We ran HSE06 on Ga4SbBi3 (#160) and found that its calculated bandgap energy is 0.00 eV.
We ran r2SCAN on the Sr-Ag-Pb compound SrAg2Pb2 (#129) (in the SrAg2Sn2 lattice) (remark: doubtful) and found that its average DOS within approximately ±0.2 eV of the Fermi level is 0.466 states/eV per atom.
We ran MACE-MPA-0 (machine-learned potential) on the Fe-Co-Ga compound FeCo4Ga (#12) and found that its mean atomic volume is 11.7 Å³ per atom.
When the barium lead chloride BaPbCl (#166) is calculated with HSE06+D3(BJ), the calculated bandgap energy is 0.00 eV.
We ran PET-OMat-S (machine-learned potential) on the strontium platinum phosphide Sr4Pt3P (#25) and found that its Voigt–Reuss–Hill shear modulus is 22.80 GPa, its modulus of elasticity (Hill average) is 58.92 GPa, its Voigt-Reuss-Hill Poisson ratio ν_VRH is 0.292, its longitudinal sound speed in the polycrystalline material is 3.252 km s⁻¹, its isotropic aggregate V_S is 1.763 km s⁻¹ and its elastic-constant Debye temperature T_D is 194.4 K.
We ran PET-OMat-S (machine-learned potential) on the platinum palladium nickel silicide PtPd3Ni2Si3 (#38) (+1.5% biaxial strain in (001), no Poisson relaxation) and found that its energy relative to the unstrained structure is 6.786 meV atom⁻¹ and its average of the two in-plane principal stresses (tension taken as positive) is 5.214 GPa.
We ran r2SCAN0 on Cu2CdSnTe4 (I-42m) (+1.5% uniaxial strain along [100]) and found that its calculated bandgap energy is 1.39 eV.
When NbZr2Se3Te2S (Cm) is calculated with HSE06+D3(BJ) (remark: doubtful: it includes the strain energy of another functional's geometry), the ΔE_f is -1.16 eV per atom.
We ran PBEsol on the V-Zn-Ga compound VZnGa (#194) (3 GPa) and found that its average DOS within approximately ±0.2 eV of the Fermi level is 0.614 states/eV per atom, its DOS spin polarization near E_F is 43.41 %, its largest on-site spin moment is 0.920 μ_B, its magneto-crystalline anisotropy energy per atom (positive values indicate an easy axis) is -0.067 meV atom⁻¹, its K_u is -0.789 MJ/m³ and its m_L (most magnetic element) is -0.014 μ_B.
When the potassium lutetium oxide KLuO2 (#194) (5 GPa) is calculated with AM05, the calculated bandgap energy is 3.74 eV.
When the Pt-Ni-Ag-Co compound Pt2NiAgCo8 (#10) (-1% axial strain in the [010] direction) is calculated with EAM (force field), the energy relative to the unstrained structure is 0.259 meV atom⁻¹ and the uniaxial stress σ (positive in tension) is -0.650 GPa.
We ran PBEsol on Sr2PdAuIn4 (Amm2) and found that its average DOS within approximately ±0.2 eV of the Fermi level is 0.421 states/eV per atom.
We ran PBEsol on the Ni-Au compound NiAu (#166) and found that its mean atomic volume is 13.9 Å³ per atom.
When Li4OBr2 (I4/mmm) (+2% biaxial strain in the (110) plane) is calculated with AM05, the calculated smallest direct gap is 4.622 eV.
When Hf4MgC2As (#187) (+1.6% axial strain in the [0001] direction) is calculated with SevenNet-l3i5 (machine-learned potential), the energy relative to the unstrained structure is 1.214 meV atom⁻¹ and the uniaxial stress σ (positive in tension) is 1.405 GPa.
We ran PET-OMat-S (machine-learned potential) on NbV3CN3 (#156) and found that its ΔE_f is -0.87 eV per atom.
When the Pd-In compound Pd3In2 (#70) (in the Au3In2 lattice) is calculated with AM05, the calculated bandgap energy is 0.00 eV.
When the W-Ta-Ni compound W2Ta3Ni (#123) (shear strain of +6.75% between the [001] and [100] directions) is calculated with HSE06, the calculated bandgap energy is 0.00 eV.
We ran evGW0@r2SCAN on the magnesium tin oxide MgSnO2 (#74) and found that its calculated bandgap energy is 3.06 eV.
We ran rev-vdW-DF2 on CS2 (Pa-3) (-0.8% biaxial strain in the (001) plane) and found that its mean atomic volume is 25.8 Å³ per atom.
When Cu2ZnCdGa2S6 (P1) is calculated with PBEsol, the calculated smallest direct gap is 0.452 eV.
We ran N12 on Ga2Al3P5 (Cm) (-0.75% uniaxial strain along [100]) and found that its strong-absorption edge at α = 10 × 10⁴ cm⁻¹ is 3.156 eV, its optical reflectance for 589 nm light is 28.88 %, its refractive index at 589 nm is 3.323, its k (589 nm) is 0.000, its refractive index at 193 nm is 1.313 and its k (193 nm) is 2.833.
We ran HSE06 on the Ca-Au-Ga compound Ca5Au4Ga (#123) and found that its calculated bandgap energy is 0.00 eV.
We ran PBEsol on HP-clinoenstatite magnesium metasilicate (shear strain of +1.8% between the [001] and [010] directions) (remark: doubtful) and found that its hole effective mass (harmonic mean over directions) is 2.562 m0.
We ran PBEsol on Fe7Co2 (P-3m1) (+1% biaxial strain in the (0001) plane) and found that its mean atomic volume is 11.2 Å³ per atom.
We ran PBEsol on La3BiSe2 (P-3m1) (+0.5% biaxial strain in the (0001) plane) and found that its mean atomic volume is 29.9 Å³ per atom.
We ran MACE-MPA-0 (machine-learned potential) on ordered Ta0.5Nb0.5Co (#11) and found that its incompressibility is 214 GPa.
When V8CrMo3 (C2/m) (+1.5% biaxial strain in the (100) plane, other dimensions held) is calculated with HSE06, the average DOS within approximately ±0.4 eV of the Fermi level is 0.876 states/eV per atom, the energy relative to the unstrained structure is 9.651 meV atom⁻¹ and the average of the two in-plane principal stresses (tension taken as positive) is 7.383 GPa.
We ran PET-OMat-S (machine-learned potential) on AgAlS2 (R-3m) and found that its mean atomic volume is 20.1 Å³ per atom. Measurements on AgAlS2 (P3m1) find a volume of 18.14 Å³/atom (diffraction).
We ran rSCAN on BeCd3Se2Te2 (#25) and found that its strong-absorption edge at α = 10 × 10⁴ cm⁻¹ is 2.534 eV, its optical reflectance for 589 nm light is 25.03 %, its refractive index at 589 nm is 2.985, its k (589 nm) is 0.217, its refractive index at 193 nm is 1.735 and its k (193 nm) is 2.067.
When In5AlN3As3 (#156) (shear strain of +3% between the [0001] and [11-20] directions) is calculated with HSE06, the calculated bandgap energy is 0.00 eV.
We ran HSE06 on the Nb-Co-Ni-Cu compound Nb4Co3Ni3Cu2 (#6) ((001) biaxial strain, ε = +1.6%) and found that its mean atomic volume is 13.0 Å³ per atom.